{"formula": "hexagonal InPd", "sg": "P6/mmm", "xc": "PBEsol", "resistivity times mean free path, ρλ (along c) [10⁻¹⁶ Ω m²]": 6.762}
{"formula": "monoclinic Tl₂Fr₂I₃Br", "sg": "Pm", "case": "-2% uniaxial strain parallel to [001]", "xc": "HSE06", "lowest optical phonon at the zone centre (negative if imaginary) [cm⁻¹]": 10.77}
{"formula": "Ba2MgS2I2", "sg": "I4/mmm", "xc": "TPSSh", "calculated band gap [eV]": 3.0}
{"formula": "rhombohedral AgBi₂Sc₃Se₈", "sg": "R3m", "xc": "BEEF-vdW", "calculated band gap [eV]": 1.3}
{"formula": "triclinic CuC₂N₂O₂", "sg": "P-1", "xc": "rVV10", "remark": "not the ground state", "net magnetic moment [μB per atom]": 0.1}
{"formula": "rhombohedral Hg₇Se₂Te₅", "sg": "R3m", "xc": "Stillinger-Weber (force field)", "volume [Å³ per atom]": 32}
{"formula": "gahnite (Al₂ZnO₄)", "case": "-1.5% uniaxial strain parallel to [111]", "xc": "r2SCAN", "lattice constant a [Å]": 8.057, "density [g/cm³]": 4.658, "mean distance to the nearest neighbour [Å]": 1.910, "shortest distance from Zn to its first shell of neighbours [Å]": 1.932, "longest distance from Zn to its first shell of neighbours [Å]": 1.944, "mean transverse strain [%]": 0.335, "measured": "unstrained Al2ZnO4 (gahnite, Fd-3m): density 4.6 g/cm³ (specific gravity); unstrained Al2ZnO4 (gahnite, spinel, Fd-3m): a = 8.085 Å (299 K, X-ray diffraction)"}
{"formula": "CsRb3Te2", "sg": "P-4m2", "xc": "r2SCAN", "lowest optical phonon at the zone centre (negative if imaginary) [cm⁻¹]": 42.39}
{"formula": "tetragonal In₆Zr₃HfMg₂", "sg": "I4mm", "xc": "r²SCAN+D3(BJ)-ATM", "remark": "doubtful: the cell and its end members may not have kept one structure", "energy of mixing from MgHf2In3 and MgZr2In3 in the P4/mmm structure [meV/atom]": 0.224}
{"formula": "monoclinic Au₂Ag₂CsRbP₂", "sg": "C2", "xc": "PBEsol", "volume [Å³ per atom]": 31}
{"formula": "tetragonal Pt₂TiMgSr", "sg": "I-4m2", "xc": "vdW-DF2", "density of states within about 0.2 eV of the Fermi level [states/eV per atom]": 0.930, "shear modulus (Hill average) [GPa]": 24.49, "Young's modulus (Hill average) [GPa]": 65.71, "elastic constant C11 [GPa]": 98.72, "elastic constant C12 [GPa]": 54.34, "elastic constant C13 [GPa]": 55.30}
{"formula": "CdHgZn4Se2Te4", "sg": "C2", "xc": "TASK", "hole mass (harmonic mean over directions) [m_e]": 0.268}
{"formula": "orthorhombic Ge₃TiO₈", "sg": "Pmmm", "xc": "r²SCAN+rVV10", "calculated smallest direct gap [eV]": 1.834}
{"formula": "rhombohedral Ge₄SF₆", "sg": "R3", "xc": "HSE06+D3(BJ)", "lowest optical phonon at the zone centre (negative if imaginary) [cm⁻¹]": 67.31}
{"formula": "Ag2InAlS2Se2", "sg": "P1", "xc": "r2SCAN", "lowest optical phonon at the zone centre (negative if imaginary) [cm⁻¹]": 29.08}
{"formula": "orthorhombic CuIrSc₂", "sg": "Immm", "xc": "LDA", "density of states within about 0.4 eV of the Fermi level [states/eV per atom]": 0.623}
{"formula": "BaLaCuO4", "sg": "I4mm", "xc": "MACE-MPA-0 (machine-learned potential)", "remark": "without LO-TO splitting", "highest zone-center phonon frequency [cm⁻¹]": 519}
{"formula": "AlInO2", "sg": "I4mm", "xc": "MACE-MPA-0 (machine-learned potential)", "elastic constant C44 [GPa]": 36.82, "Poisson's ratio (Hill average)": 0.315}
{"formula": "cubic AuCs₂I", "sg": "Fm-3m", "xc": "SCAN+rVV10", "formation energy [eV per atom]": -1.2}
{"formula": "monoclinic AlInSc₂N₄", "sg": "Pm", "case": "+1% uniaxial strain parallel to [010]", "xc": "PBEsol", "static dielectric constant": 13}
{"formula": "orthorhombic Y₂O₃", "sg": "Pbcn", "case": "pressurized to 15 GPa", "xc": "SevenNet-l3i5 (machine-learned potential)", "volume [Å³ per atom]": 13, "measured": "Y2O3 (Ia-3) at ambient pressure: volume 15.07 Å³/atom (298 K, diffraction)"}
{"formula": "trigonal TiNaKF₆", "sg": "P312", "case": "(10-10)-plane biaxial strain: +2%", "xc": "evGW0@r²SCAN", "calculated band gap [eV]": 11.1}
{"formula": "GaAlB2P4", "sg": "Pm", "xc": "r2SCAN", "volume [Å³ per atom]": 16}
{"formula": "Cd2MnS3", "sg": "P63mc", "case": "+2% biaxial strain in the (11-20) plane", "xc": "r²SCAN+rVV10", "remark": "not the ground state", "largest spin moment on one atom [μB]": 4.481}